Computed values

Crystal, Symmetry, Case, experimental value, Functional, Result
GeSc2Te4, R-3m, -, -, LDA (VWN), conduction-band effective mass 1.15 m₀
TiBiFe2O6, R3, "-2.4% uniaxial strain along [0001], other dimensions held", -, PBE+U, maximum spin magnetic moment on a single atom 4.038 μ_B
CdZn2S3, P3m1, -, -, PBEsol, Hill-averaged shear modulus G_H 26.48 GPa; polycrystalline Young's modulus (Hill) 70.66 GPa; elastic stiffness c11 110.0 GPa; elastic stiffness c12 49.98 GPa; elastic stiffness c13 47.26 GPa
BaMgSTe, R3m, -, -, SevenNet-l3i5+D3(BJ) (machine-learned potential), Hill-averaged shear modulus G_H 12.56 GPa; polycrystalline Young's modulus (Hill) 34.65 GPa; elastic stiffness c11 60.38 GPa; elastic stiffness c12 47.75 GPa; elastic stiffness c13 35.87 GPa; elastic stiffness c33 69.14 GPa
InGaSeTe, Fmmm, +0.75% uniaxial strain along [010], -, PET-OMAD-S (machine-learned potential), volume 26.9 Å³/atom
2H-WS2, P63/mmc, at 0.5 GPa, "WS2 (layered van der Waals crystal, P63/mmc): band gap = 1.4 eV (300 K, ionic liquid-gated ambipolar transistor transfer curves)", GW (G0W0@PBE), theoretical band gap 1.42 eV
ordered Hf0.25Zr0.75Se2, P-42m, -, -, HSE06@PBE, theoretical minimum direct band gap 1.521 eV
AlBAs2, I212121, -3% uniaxial strain along [001], -, LAK, conduction-band effective mass 0.40 m₀
FeB, Pnma, -4.5% uniaxial strain along [100], "unstrained FeB (Pnma): ordered moment = 1.1 μB (for Fe, 4 K, magnetisation)", PBE, density of states within about 0.2 eV of the Fermi energy 0.754 states/eV per atom; spin polarization around the Fermi energy -81.71 %; maximum spin magnetic moment on a single atom 1.095 μ_B
TiCo2, P63/mmc, -, -, rVV10, density of states within about 0.4 eV of the Fermi energy 1.394 states/eV per atom; spin polarization around the Fermi energy -9.08 %; maximum spin magnetic moment on a single atom 0.529 μ_B
SrBaRu2O6, Fm-3m, -4.5% biaxial strain in the (001) plane, -, PBE, net magnetization 0.00 μB per atom
TaVSe5, I4mm, at 3 GPa, -, MACE-MPA-0 (machine-learned potential), volume 34.9 Å³/atom
Zn2SnGeO6, R3, "+1.5% biaxial strain in the (10-10) plane, other dimensions held", -, PBEsol, hole conductivity effective mass (directional harmonic mean) 2.592 m₀; E_strained − E_unstrained 5.972 meV atom⁻¹; mean in-plane stress (negative in compression) 6.295 GPa
GaIn2As3, Cmcm, at 6 GPa, -, PBE, D_calc 7.008 g cm⁻³; avg. NN distance r_NN 2.672 Å; average distance from the In site to its 5 nearest neighbors 2.761 Å
TiCoAgAl, P4mm, -2.4% biaxial strain in the (001) plane, -, MACE-MPA-0 (machine-learned potential), E_strained − E_unstrained 8.232 meV atom⁻¹; mean in-plane stress (negative in compression) -3.832 GPa
Ge2SiC, P3m1, at 16 GPa, -, r2SCAN, volume 15.5 Å³/atom